## MoTaS₂Se₂ (P3m1)
PBE+D3(BJ) results
cell parameter a: 3.289 Å
unit-cell parameter c: 12.30 Å

## WSeTe (P-3m1), freestanding sheet, 2-layer
rev-vdW-DF2 results
theoretical direct band gap: 1.382 eV

## ScB₃O₆ (C2)
HSE06 results
theoretical maximum gap around the Fermi energy: 6.176 eV
theoretical occupied-unoccupied gap: 6.176 eV

## MnHf₅As₄ (C2/m)
SevenNet-l3i5 (machine-learned potential) results
remark: doubtful: the cell and its end members may not have kept one structure
enthalpy of mixing ΔH_mix from the C2/m end members Mn₃As₂ and Hf₃As₂: -80.94 meV per atom

## AlInO₃ (R32)
HSE06@PBE results
theoretical maximum gap around the Fermi energy: 4.161 eV
theoretical occupied-unoccupied gap: 4.161 eV

## CuPt-ordered In₀.₅Ga₀.₅As(11-20) surface (R3m), 4.2 Å slab
PBE results
mean NN distance: 2.489 Å
film thickness measured between the outermost atomic centers: 2.830 Å
min. internuclear distance: 2.432 Å

## CoFeMn(100) surface (Fmm2), 4.1 Å slab
PBEsol results
remark: doubtful
surface energy: 2.75 J m-2

## vacancy-ordered double perovskite SnRb₂Cl₆(111) surface (Fm-3m), 11.7 Å slab
PBE0@PBE results
theoretical direct band gap: 4.848 eV
experiment: bulk SnRb2Cl6 (Fm-3m): optical gap = 4.42 eV (powder, diffuse reflectance)

## Ta₂HfSi₆ (C222), neutral hafnium vacancy defect (Vac_Hf), calculated in a cell of 36 atoms
PBEsol results
density of states within about 0.4 eV of the Fermi energy: 0.280 states/eV per atom

## RhThSi₃(100) surface (I4mm), 6.4 Å slab
PBEsol results
theoretical E_g: 0.00 eV
experiment: bulk RhThSi3 (tI10, I4mm): band gap = 0 eV (a metal, no gap)

## WCrTi₂C₄ (R-3m)
LDA (VWN) results
remark: doubtful: it includes the strain energy of another functional's geometry
enthalpy of mixing ΔH_mix from the R-3m end members TiCrC₂ and TiWC₂: 10.48 meV per atom

## BaSi₂ (P6/mmm)
PBEsol results
formation energy from the elements: -0.42 eV/atom
experiment: BaSi2 (Pnma): formation enthalpy = -140 kJ/mol (powder, Knudsen effusion vapour pressures)

## w-BN (P63mc), (10-10) surface, 11.1 Å film
PET-OMat-S (machine-learned potential) results
surface energy: 2.05 J m-2

## anatase TiO2 (I41/amd), (110) surface, 5.4 Å film
PET-OMat-S (machine-learned potential) results
surface energy: 0.90 J m-2
experiment: TiO2 (anatase, I41/amd): mean surface energy = 0.7 J/m²

## Ge₂SiN₄ (P2₁/m), substitutional carbon impurity at the nitrogen site (C_N) (site 3 of 4), 1/16 substitution
HSE06@PBE results
theoretical occupied-unoccupied gap: 1.876 eV
total spin magnetic moment of the cell: 1 Bohr magnetons
largest single-site spin moment (m_max): 0.239 Bohr magnetons

## AlMo₂WN₄ (P1), substitutional carbon impurity at the nitrogen site (C_N) (next to 1 Mo and 2 W), 1/12 substitution
PBE results
substitution energy E_sub: 1.15 eV

## BiSb₃Se₂S₄ (Cm)
PET-OMAD-S+D3(BJ) (machine-learned potential) results
average volume per atom: 23.6 Å3/atom

## Mg₃STe₂ (P-3m1)
PBEsol results
cell parameter a: 4.012 Å
unit-cell parameter c: 9.830 Å
ρ: 4.364 g/cm3
mean NN distance: 2.808 Å
min. internuclear distance: 2.714 Å

## Si₅C₃SnGe (Cm)
GFN1-xTB (tight binding) results
theoretical E_g: 0.00 eV

## Lu3GaO6 (R-3)
PBEsol results
stiffness matrix element C33: 218.0 GPa
stiffness matrix element C44: 65.19 GPa
highest zone-center phonon frequency of the computed cell: 632.3 cm^-1
Poisson's ratio from the Hill-averaged bulk and shear moduli: 0.319
longitudinal sound velocity v_l (polycrystalline): 5.357 km/s
polycrystalline shear wave velocity: 2.760 km/s

## Ni₄CoSi₁₀ (Immm), substitutional indium impurity at the silicon site (In_Si) (next to 2 Co, 2 Ni and 6 Si), 5% In substitution
PBEsol results
remark: doubtful: the average over energy may be far from the value at the Fermi level itself, and can even change the other way
density of states within about 0.4 eV of the Fermi energy: 0.222 states/eV per atom

## NbTi₄N₅ (Immm), substitutional oxygen impurity at the nitrogen site (O_N) (site 3 of 3), 20% O substitution
LDA results
density of states within about 0.4 eV of the Fermi energy: 0.465 states/eV per atom

## MnZnS2 (P4/mmm)
PET-OMat-S (machine-learned potential) results
stiffness matrix element C44: 39.21 GPa
Poisson's ratio from the Hill-averaged bulk and shear moduli: 0.262
longitudinal sound velocity v_l (polycrystalline): 5.222 km/s
polycrystalline shear wave velocity: 2.967 km/s
Debye characteristic temperature from elastic data: 382.0 K

## Mo₂WTa(110) surface (Fm-3m), 9.0 Å slab
r2SCAN+SOC results
E_vac − E_F: 4.65 eV